{"formula": "η2-CuAl", "sg": "No. 12", "xc": "GGA-PBEsol", "cell volume per atom [Å³ per atom]": 13.6, "experimental value": "volume 14.03 Å³/atom (diffraction)"}